Calculated properties

## VCo2Pb (Fm-3m)
PBEsol results
stiffness matrix element C12: 162.1 GPa
stiffness matrix element C44: 77.61 GPa
maximum spin magnetic moment on a single atom: 1.026 Bohr magnetons
isotropic Poisson ratio (VRH): 0.370
polycrystalline longitudinal elastic wave velocity v_l: 4.683 km s⁻¹
S-wave velocity of the polycrystalline material: 2.128 km s⁻¹

## D03 triiron silicide
PBEsol results
stiffness matrix element C12: 184.6 GPa
stiffness matrix element C44: 163.8 GPa
maximum spin magnetic moment on a single atom: 2.485 Bohr magnetons
isotropic Poisson ratio (VRH): 0.288
measured: C12 = 156.27 GPa (DO3), C44 = 135 GPa (single crystal, 293 K, ultrasonic), ordered moment = 1.2 μB (for Fe)

## manganese selenide (MnSe) (P6_3/mmc)
SOGGA results
remark: not the ground state
stiffness matrix element C12: 31.61 GPa
stiffness matrix element C13: 27.12 GPa
stiffness matrix element C33: 91.20 GPa
stiffness matrix element C44: 45.63 GPa
maximum spin magnetic moment on a single atom: 3.491 Bohr magnetons
isotropic Poisson ratio (VRH): 0.213

## MnPtPd2 (P4/mmm)
PBEsol results
stiffness matrix element C12: 157.3 GPa
stiffness matrix element C13: 171.2 GPa
stiffness matrix element C33: 279.4 GPa
stiffness matrix element C44: 110.7 GPa
maximum spin magnetic moment on a single atom: 3.690 Bohr magnetons
local orbital moment on the most magnetic species: 0.045 Bohr magnetons